First-principles data

hybrid DFT (HSE06) gives Cu1 In1 Ni8 Sn2 (P3m1) a V/N of 12.8 A^3/atom. DFT (r2SCAN) predicts that Ag3 Re5 (Cmm2) has a V/N of 15.7 A^3/atom. r²SCAN+rVV10 predicts that Ti3Pb (Pm-3m) has a V/N of 18.4 A^3/atom. DFT (r2SCAN) gives Ge3 Si1 (C2/m) (uniaxial strain ε = +1.5% along [100]) a V/N of 22.3 A^3/atom. PET-OMat-S (machine-learned potential) gives As1 Ba2 Sb1 Si1 (P2₁/m) a V/N of 35.8 A^3/atom. DFT (r2SCAN) predicts that Ge1 Pt4 Si1 (Pmn2₁) has a V/N of 15.2 A^3/atom. rev-vdW-DF2 predicts that TiMn2Se6 (P-3m1) has a V/N of 20.4 A^3/atom. r²SCAN+D3(BJ) predicts that As2Te3 (C2/m) has a V/N of 28.4 A^3/atom. HSE06+D3 gives fcc argon (Fm3̄m) (at 3 gigapascals) a V/N of 28.7 A^3/atom. DFT-PBEsol gives Ge1 Ir6 Sn1 (P4₂/mcm) a V/N of 14.8 A^3/atom. When unstrained Ba3Ge4 (Cmmm) is measured, the volume is 31.12 Å³/atom (diffraction). PET-MAD-S 1.6 (machine-learned potential) predicts that Ba3Ge4 (Cmmm) (-1% biaxial strain in the (001) plane) has a V/N of 31.0 A^3/atom. When C10F8 (P21/c) is measured, the volume is 11.76 Å³/atom (100 K, diffraction). rVV10 predicts that octafluoronaphthalene (C₁₀F₈) has a V/N of 12.0 A^3/atom. EAM (force field) predicts that NiCu10Al3 (P3m1) (at 4 GPa) has a V/N of 12.1 A^3/atom. DFT-PBEsol predicts that Mn2 Mo1 Ni1 O6 (R3) (at 8 gigapascals) (remark: doubtful: it relaxed to a cell whose proportions differ from the given one's by over 8%) has a V/N of 9.0 A^3/atom. DFT (r2SCAN) gives Hg6 Pb1 Te7 (R3m) a V/N of 37.2 A^3/atom. PET-OMAD-S (machine-learned potential) gives As3 Ga3 In1 Sb1 (P3m1) a V/N of 25.5 A^3/atom. hybrid DFT (HSE06) predicts that ScCrW4 (Cm) (at 6 GPa) has a V/N of 15.4 A^3/atom. PET-OMAD-S (machine-learned potential) gives C5 Ge3 Sn8 (Pm) a V/N of 18.6 A^3/atom. DFT (r2SCAN) gives potassium antimony hexafluoride (Fm3̄m) a V/N of 22.9 A^3/atom. rVV10 predicts that Se2 V5 (I4/mmm) has a V/N of 16.0 A^3/atom. MACE-MPA-0 (machine-learned potential) predicts that Al3 Fe2 Mn1 (Cmmm) has a V/N of 12.2 A^3/atom. DFT (r2SCAN) gives Cr3 Nb2 (I4/mmm) a V/N of 14.0 A^3/atom. DFT-PBEsol predicts that Ag1 I4 Li2 Na1 (I4̄) has a V/N of 34.8 A^3/atom. DFT (r2SCAN) gives Sr2FeZnO6 (Fm-3m) a V/N of 11.6 A^3/atom. DFT (r2SCAN) predicts that Sc2Rh4SnGe (P4/nmm) has a V/N of 15.6 A^3/atom. In experiments on C3H12GaN (R3m) at ambient pressure, the volume is 9.78 Å³/atom (150 K, diffraction). HSE06+D3 predicts that C₃H₁₂GaN (R3m) (at 8 gigapascals) has a V/N of 6.8 A^3/atom. DFT-PBEsol gives Al1 Fe1 La2 O6 (Fm3̄m) a V/N of 11.1 A^3/atom. DFT-PBEsol predicts that MgHg4S5 (P3m1) (P3m1 order with 10% unlike pairs) has a V/N of 24.9 A^3/atom. DFT (r2SCAN) predicts that Mo1 Ti1 V4 (Cmmm) has a V/N of 14.2 A^3/atom. hybrid DFT (HSE06) predicts that Ca1 Mg1 Rb2 Sb2 (P4̄m2) has a V/N of 37.5 A^3/atom. In the lab, C10H6Te2 (P-1) shows a volume of 13.11 Å³/atom (298 K, diffraction). HSE06+D3 predicts that C10H6Te2 (P-1) has a V/N of 13.2 A^3/atom. r²SCAN+rVV10 gives Hf1 Nb1 S4 (P3̄m1) (uniaxial strain ε = +0.8% along [11̄00]) a V/N of 21.0 A^3/atom.